Computed values

Q: What does PET-OMAD-S (machine-learned potential) give for AgCu2Ge (space group Pm) (-4.5% uniaxial strain along [010])?
A: The volume per atom is 13.9 Å^3/atom.

Q: What does GFN1-xTB (tight binding) give for GeSi3 (space group Cmcm) (+4.5% uniaxial strain along [001])?
A: The volume per atom is 23.0 Å^3/atom.

Task: estimate the r²SCAN result for HfMoN2 (space group P-6m2, no. 187) (at 15 GPa).
Answer: volume per atom 10.4 Å^3/atom

Q: What does PBE give for HgZnTe2 (space group P3m1, no. 156)?
A: The volume per atom is 33.1 Å^3/atom.

Q: What does PET-MAD-S 1.6 (machine-learned potential) give for HfGeSi4N8 (space group R3m) (remark: without LO-TO splitting)?
A: The maximum zone-center phonon frequency (no LO-TO splitting) is 934 cm^-1.

Task: estimate the LDA result for Y2InN3 (space group P-3m1, no. 164) (+2% uniaxial strain along [0001], other dimensions held).
Answer: calculated smallest direct gap 0.720 eV

Task: estimate the r²SCAN result for niobium metal.
Answer: bulk modulus K 177 GPa
Experiment gives it a bulk modulus of 168 GPa (bcc, 293 K, adiabatic).

Q: What does LDA give for Co3NiSi8 (space group Cmmm, no. 65)?
A: The near-Fermi-level density of states (DOS, window half-width ≈ 0.4 eV) is 0.263 states/eV per atom.

Task: estimate the r2SCANh result for GeSiO4 (space group Fmmm, no. 69) (at 12 GPa).
Answer: calculated smallest direct gap 5.926 eV

Q: What does PBEsol give for 9R lithium metal (space group R-3m, no. 166) (+2% uniaxial strain along [0001])?
A: The near-Fermi-level density of states (DOS, window half-width ≈ 0.2 eV) is 0.493 states/eV per atom and the avg. Fermi velocity v_F is 7.769 10⁵ m/s.

Task: estimate the PBE result for Ti2N2O (space group Cmc21, no. 36) (+1.5% biaxial strain in the (010) plane) (remark: doubtful).
Answer: hole eff. mass (directional harmonic avg.) 1.813 mₑ

Q: What does GLLB-SC give for WMoSe4 (space group P-6m2, no. 187) (-1% biaxial strain in the (0001) plane)?
A: The hole eff. mass (directional harmonic avg.) is 1.007 mₑ.

Task: estimate the PBE result for rock salt indium(III) nitride.
Answer: crystallographic density D_x 8.259 g/cm3 and a-axis lattice constant 4.697 Å
In experiments on InN (wurtzite, P63mc), the density is 6810 kg/m³ (300 K).

Q: What does HSE06@PBE give for bulk Janus 3R-MoSSe?
A: The calculated E_g is 1.12 eV.
When MoSSe (P3m1) is measured, the band gap is 1.96 eV (film, 1 layer, 13 K, scanning tunnelling spectroscopy).

Q: What does LDA give for Mg2CdZnSe4 (space group Pm, no. 6)?
A: The hole eff. mass (directional harmonic avg.) is 0.276 mₑ.

Task: estimate the PBE result for Hf2Sn3O10 (space group R-3m, no. 166).
Answer: formation energy from the elements -2.23 eV/atom

Task: estimate the r²SCAN result for β-tin.
Answer: near-Fermi-level density of states (DOS, window half-width ≈ 0.2 eV) 0.448 states/eV per atom, avg. Fermi velocity v_F 13.26 10⁵ m/s and relative energy vs. the P63/mmc polymorph 107.9 meV atom⁻¹

Task: estimate the PET-OMAD-S (machine-learned potential) result for WMoN2 (space group Imm2, no. 44) (-2% uniaxial strain along [100]).
Answer: strain energy E_s 4.903 meV atom⁻¹ and uniaxial stress (tension positive) -8.105 GPa

Q: What does PBE give for a sheet of Sb2SeTe2 (+3% biaxial strain in its plane) (remark: without LO-TO splitting)?
A: The maximum zone-center phonon frequency (no LO-TO splitting) is 167 cm^-1.

Q: What does MACE-MPA-0 (machine-learned potential) give for TaWMoRu (space group F-43m, no. 216) (+3% biaxial strain in the (001) plane)?
A: The volume per atom is 16.4 Å^3/atom.

Q: What does PBE give for Hf2ZrGeO8 (space group P-4m2)?
A: The volume per atom is 11.2 Å^3/atom.

Q: What does revPBE give for ScYN2 (space group P3m1)?
A: The calculated E_g is 1.52 eV.

Q: What does r²SCAN give for PdNiGe2 (space group Pmn21, no. 31) (-0.5% uniaxial strain along [001])?
A: The near-Fermi-level density of states (DOS, window half-width ≈ 0.2 eV) is 0.299 states/eV per atom, the strain energy E_s is 0.153 meV atom⁻¹ and the uniaxial stress (tension positive) is -0.564 GPa.

Task: estimate the SevenNet-l3i5 (machine-learned potential) result for α-SnCN2H5I3 (space group Amm2, no. 38) (-1.5% uniaxial strain along [010]).
Answer: volume per atom 21.7 Å^3/atom
As measured, unstrained SnCN2H5I3 (Amm2) has a volume of 21.13 Å³/atom (340 K, diffraction).